PtThSi in I4_1md, (112) face by r²SCAN -> r2SCAN energy change on adsorption of CH4 without dissociation -0.21 eV
Tc2RhO6 in P-31m, neutral O vacancy (VO), O-rich regime by r²SCAN -> formation energy 3.60 eV
Ti7AcBaRb31O32 in P1, (1-10) face by r²SCAN (remark: perhaps lowered by a distortion) -> surface energy γ 0.42 J/m²
RhNiPrAs2 in P4/nmm, (103) face by r²SCAN -> vacuum work function 4.01 eV
Ta3Ir4Al2Sb3 in P-42m by r²SCAN+rVV10 -> bulk modulus B 189 GPa
La10Ir23 in P-3m1, slab: large by RPBE -> adsorption energy of atomic nitrogen at the GGA-RPBE level -1.04 eV, adsorption energy of atomic oxygen at the GGA-RPBE level -1.59 eV, RPBE adsorption energy difference E_ads(N) − E_ads(O) 0.55 eV
chalcopyrite AgInS2 in I-42d by r²SCAN+rVV10 -> V/N 24.2 Å^3/atom [experiment: volume = 24.16 Å³/atom (diffraction)]
FeOF in Pmc2_1 by r²SCAN+U -> formation energy from the elements -2.05 eV/atom
Hf5Sc2RbN8 in R-3m by DFT-LDA -> bulk modulus B 209 GPa
Al2SrO4 in P2_1, (010) face by r²SCAN -> surface energy γ 1.48 J/m²
SnIn2CrAs4 in I-42m by HSE06+D3 (remark: the magnetic order is undecided) -> total magnetic moment per atom 0.50 μB/atom
PdNiTi6 in Pm-3 by GGA-PBEsol -> V/N 15.0 Å^3/atom